Computed values

Task: estimate the r²SCAN+D4 result for the ordered Ga0.2Al0.8N (110) surface (I4/m) (9.1 Å film).
Answer: CBM depth below vacuum 2.46 eV

Q: What does r²SCAN+D3(BJ)-ATM give for the (010) surface of In3Ga2P4Sb (Cm) (8.2 Å film)?
A: The CBM depth below vacuum is 3.88 eV.

Task: estimate the DFT (LDA) result for the MgAgCuIn (110) surface (F-43m) (9.2 Å film) (remark: doubtful).
Answer: electronic density of states near the Fermi level (within about 0.2 eV) 0.284 states/eV per atom

Q: What does hybrid DFT (HSE06) give for K2N2Cl (C2/m)?
A: The electronic density of states near the Fermi level (within about 0.2 eV) is 0.313 states/eV per atom.

Q: What does DFT-PBEsol give for a (100) surface slab of Mg2LaZn2 (about 9 Å thick (on the ordered crystal's own axes), with Y for the outermost La)?
A: The electronic density of states near the Fermi level (within about 0.2 eV) is 0.731 states/eV per atom.

Task: estimate the MS-PBEl result for bromine substituting for oxygen (site 3 of 5) in K2MgH4Cr2O10 (P-1) (1 in 20).
Answer: total spin magnetic moment of the cell 0.999 μB and largest local spin magnetic moment μ_spin 0.881 μB

Task: estimate the v2-sregTM result for the KSmS2 (11-20) surface (R-3m) (4.1 Å film).
Answer: valence band maximum below the vacuum level 4.78 eV

Task: estimate the TASK result for the HfAu5 (100) surface (Cmmm) (13.0 Å film) (remark: doubtful).
Answer: electronic density of states near the Fermi level (within about 0.2 eV) 0.376 states/eV per atom

Task: estimate the AM05 result for PtPd2In (P4/mmm) (remark: doubtful: it includes the strain energy of another functional's geometry).
Answer: formation energy -0.40 eV/atom

Task: estimate the DFT-PBEsol result for beryllium substituting for zinc in ZnTe (1 in 16).
Answer: substitution energy 0.19 eV

Q: What does PET-MAD-S 1.6 (machine-learned potential) give for Cu3IrIn8 (Pm-3m)?
A: The G_VRH is 29.70 GPa, the isotropic Young's modulus in the Voigt–Reuss–Hill (VRH) scheme is 78.82 GPa, the max. Γ phonon freq. (computed cell) is 167.1 cm⁻¹, the ΔE_mix vs. Fm-3m IrIn2 and Fm-3m CuIn2 is -17.85 meV atom⁻¹, the ν (Hill average) is 0.327 and the longitudinal wave velocity of the polycrystalline aggregate is 3.668 km/s.

Q: What does DFT (LDA) give for an atomically thin sheet of HfSn2S3Se3 (R3) (2 layers) (remark: doubtful)?
A: The valence band maximum below the vacuum level is 6.13 eV.

Q: What does hybrid DFT (HSE06) give for an atomically thin sheet of PtSe2 (R-3m) (2 layers)?
A: The valence band maximum below the vacuum level is 5.66 eV.

Task: estimate the DFT-PBEsol result for the (10-10) surface of CoCuSn6 (R-3) (3.5 Å film).
Answer: electronic density of states near the Fermi level (within about 0.2 eV) 0.552 states/eV per atom

Task: estimate the DFT (r2SCAN) result for the FeCo5Pd2 (11-20) surface (P3m1) (3.8 Å film).
Answer: work function Φ 4.48 eV

As measured, In0.6Al0.4P (alloy, P63mc) has a band gap of 2.23 eV (nanostructure, 300 K, photoluminescence).
Q: What does SCAN0 give for tin substituting for aluminum (site 1 of 2) in ordered In0.6Al0.4P (Cm) (1 in 6) (remark: doubtful: the k-mesh, or the interpolation on it, may be too coarse)?
A: The theoretical largest spacing between adjacent energy levels near the Fermi level is 0.914 eV, the total spin magnetic moment of the cell is 1 μB and the largest local spin magnetic moment μ_spin is 0.159 μB.